First-principles data

Cd6S5Se (space group C222); TASK; calculated minimum direct energy gap: 2.479 eV
CdCuAgSiTe4 (space group I-4); HSE; calculated minimum direct energy gap: 1.156 eV
GeSi5 (space group P3m1); B3LYP; calculated minimum direct energy gap: 2.058 eV
K2NiF4-type dibarium stannate, uniaxial strain ε = +2% along [110]; GGA-PBEsol; calculated minimum direct energy gap: 3.043 eV
Sr4SbPBr2 (space group P21/m); HSE; calculated minimum direct energy gap: 1.593 eV
molybdic oxide (space group P63); r²SCAN; calculated minimum direct energy gap: 2.885 eV [observed: MoO3 (orthorhombic alpha-MoO3, Pnma): smallest direct gap 3.2 eV (nanostructure, diffuse reflectance spectroscopy)]
wurtzite zinc telluride; HSE; calculated minimum direct energy gap: 2.286 eV [observed: ZnTe (P63mc): band gap 2.3 eV (nanostructure, micro-photoluminescence of single nanowires at room temperature)]
bromoform (CHBr3) (space group P63), at 8 GPa; HSE06+D3; calculated minimum direct energy gap: 4.570 eV
ordered AlP0.5As0.5 (space group Pmn21), uniaxial strain ε = -1.2% along [010]; vdW-DF-cx; calculated minimum direct energy gap: 1.587 eV
Ag2CuRbSe2 (space group C2/m); HISS+SOC; calculated minimum direct energy gap: 3.162 eV; hole conductivity effective mass (directional harmonic mean): 0.640 m_e
lithium cyanide (space group Pnma), strained +1.2% in shear between [001] and [010]; r²SCAN; calculated minimum direct energy gap: 5.926 eV
AgLuO2 (space group P63/mmc); HSEsol; calculated minimum direct energy gap: 4.064 eV
potassium monouranate (space group I4/mmm); rVV10+U; calculated minimum direct energy gap: 2.942 eV
InAlPAs (space group Pmm2); QSGW; calculated minimum direct energy gap: 2.129 eV
InZnAsSe (space group R3m), (0001) biaxial strain, ε = +1.5%; WC (remark: doubtful: the gap is so narrow that the bands may be crossed or inverted); calculated minimum direct energy gap: 0.065 eV
GaNaAs (space group C2/m); HSE; calculated minimum direct energy gap: 0.953 eV
La2SrSe2F4 (space group I4/mmm); r²SCAN; calculated minimum direct energy gap: 1.877 eV
Ti2ZrBa3O9 (space group Amm2), (001) biaxial strain, ε = -0.5%; evGW0@r2SCAN; calculated minimum direct energy gap: 4.004 eV
Cu2SrO2 (space group I41/amd), (110) biaxial strain, ε = +1%; HSE; calculated minimum direct energy gap: 3.188 eV [observed: unstrained Cu2SrO2 (I41/amd): band gap 3.3 eV (298 K)]
GaTeS (space group P21/c); HSE; calculated minimum direct energy gap: 0.852 eV
CsNaInBi (space group R3m); r2SCAN+D4; calculated minimum direct energy gap: 0.817 eV
InIrS4 (space group P2/m); PBE0; calculated minimum direct energy gap: 2.567 eV
Sr2S3 (space group P-1); HISS; calculated minimum direct energy gap: 3.014 eV
CaBaNH (space group P63mc); DD-r2SCANH; calculated minimum direct energy gap: 3.051 eV; median of the optical transition energies: 6.021 eV